Calculated properties

Ag2GeS2Se (space group Cmc21), (110) surface, 12.0 Å film
functional: HSE06
calculated band gap: 2.09 eV

MgSc2Fe (space group P4/mmm), (110) surface, 8.8 Å film
functional: MS1
calculated band gap: 0.00 eV

MgZr3Co2 (space group P4/mmm)
functional: PBEsol
calculated band gap: 0.00 eV

Mg2Al2S5 (space group C2/m)
functional: rev-vdW-DF2
calculated band gap: 2.04 eV

In2Al3As3Sb2 (space group I-4m2)
functional: HSE06
calculated band gap: 1.33 eV

Cu2Ag4Au2Al (space group Cm)
functional: HSE06
calculated band gap: 0.00 eV

indium zinc sulfide (space group R3m)
functional: r2SCAN+D3(BJ)
calculated band gap: 0.58 eV
experimental value: ZnIn2S4 (phase not stated): band gap 2.6 eV (single crystal, photoelectric measurements)

TiMn2O6 (space group P-31m), (10-10) surface, 16.5 Å film
functional: PBEsol
remark: not the ground state
calculated band gap: 0.00 eV

Pt2Ni3Sn4 (space group P3m1), (11-20) surface, 4.2 Å film
functional: HSE06
calculated band gap: 0.00 eV

TiAu3Zn2 (space group P4/mmm), (110) surface, 10.8 Å film
functional: HSE06
calculated band gap: 0.00 eV

Sr2SiF8 (space group C2/m), (001) surface, 13.1 Å film
functional: WC
calculated band gap: 5.59 eV

HfTi3C2N2 (space group P4mm), (110) surface, 10.9 Å film
functional: HISS
calculated band gap: 0.00 eV

Y3Ag2Al (space group P4/mmm)
functional: optB88-vdW
calculated band gap: 0.00 eV

gallium tantalate (space group Pnc2), (110) surface, 8.5 Å film
functional: HSE06
calculated band gap: 5.06 eV
experimental value: bulk GaTaO4 (P2/c): band gap 4.61 eV (powder, diffuse reflectance)

RuWO5 (space group Pmma)
functional: HSE06
calculated band gap: 0.00 eV

LaPdSn2 (space group Cmcm), (100) surface, 9.0 Å film
functional: HSE06
calculated band gap: 0.00 eV